Simulation summary

With DFT-r2SCAN, we obtain for BaCu<sub>2</sub>Te<sub>2</sub> (Pnma) an average volume per atom of 25.9 Å3/atom.
Calculations on Rb8H3O (R-3m) with r2SCAN+rVV10 yield an average volume per atom of 41.7 Å3/atom.
Calculations on LiBaGaAl<sub>2</sub>N<sub>4</sub> (P4<sub>2</sub>/m) with r2SCAN+rVV10 yield an average volume per atom of 12.2 Å3/atom.
With DFT-r2SCAN, we obtain for K<sub>5</sub>Pt<sub>2</sub>Au(HSO<sub>3</sub>)<sub>2</sub>(SO<sub>3</sub>)<sub>2</sub>Cl<sub>4</sub> (P1) an average volume per atom of 18.9 Å3/atom.
With r2SCAN+rVV10, we obtain for GeSb6Te4 (R-3m) (no spin) an average volume per atom of 30.8 Å3/atom.
With DFT-r2SCAN, we obtain for Nb<sub>5</sub>Ge<sub>3</sub>B (Pnma) an average volume per atom of 15.7 Å3/atom.
With DFT-r2SCAN, we obtain for YHf<sub>2</sub>N<sub>3</sub> (P-3m1) an average volume per atom of 12.4 Å3/atom.
With DFT-r2SCAN, we obtain for Mg<sub>5</sub>Sb<sub>4</sub>O<sub>15</sub> (P1) an average volume per atom of 10.9 Å3/atom.
Calculations on Ca<sub>2</sub>ScSbN<sub>4</sub> (P4<sub>1</sub>22) with r2SCAN+rVV10 yield an average volume per atom of 12.7 Å3/atom.
With DFT-r2SCAN, we obtain for CsIr2Al9 (I41/amd) an average volume per atom of 17.7 Å3/atom.
With r2SCAN+rVV10, we obtain for MgAl<sub>6</sub>As<sub>4</sub>Se<sub>4</sub> (I-42m) an average volume per atom of 23.8 Å3/atom.
Calculations on Ba<sub>3</sub>NTe (Pm-3m) with DFT-r2SCAN yield an average volume per atom of 32.9 Å3/atom.
Calculations on Rb2ZnBe2Te4 (Ibam) with r2SCAN+rVV10 yield an average volume per atom of 29.9 Å3/atom.
With DFT-r2SCAN, we obtain for KHg<sub>4</sub>InGa<sub>4</sub>Se<sub>6</sub>S<sub>6</sub> (P1) an average volume per atom of 26.1 Å3/atom.
Calculations on Zr<sub>7</sub>Ni<sub>2</sub>As<sub>8</sub> (Pm) with DFT-r2SCAN yield an average volume per atom of 20.0 Å3/atom.
Calculations on Nd<sub>5</sub>NSe<sub>4</sub> (P2<sub>1</sub>/m) with DFT-r2SCAN yield an average volume per atom of 24.7 Å3/atom.
With DFT-r2SCAN, we obtain for Ba2LuZrHO5 (Pmma) an average volume per atom of 15.2 Å3/atom.
Calculations on RhAuSn2 (Pmma) with DFT-r2SCAN yield an average volume per atom of 20.8 Å3/atom.
Calculations on Ti<sub>3</sub>Sn<sub>2</sub>N<sub>2</sub> (R-3m) with DFT-PBEsol yield an average volume per atom of 14.2 Å3/atom.
With r2SCAN+rVV10, we obtain for K<sub>2</sub>Zn<sub>21</sub>Se<sub>22</sub> (P1) an average volume per atom of 22.8 Å3/atom.
Calculations on perovskite SmInO<sub>3</sub> with DFT-r2SCAN yield an average volume per atom of 13.4 Å3/atom.
Calculations on Li<sub>2</sub>Zr<sub>3</sub>N<sub>4</sub> (P3m1) with DFT-r2SCAN yield an average volume per atom of 11.0 Å3/atom.
Calculations on WO3 (Pmn21) with r2SCAN+U yield an average volume per atom of 15.1 Å3/atom. Experimentally, WO3 (P21/c) has a volume of 13.24 Å³/atom (diffraction).
Calculations on MgAl<sub>2</sub>O<sub>4</sub> (Cmm2) with DFT-HSE06 yield an average volume per atom of 9.4 Å3/atom. As measured, MgAl2O4 (Fd-3m) has a volume of 9.87 Å³/atom (diffraction).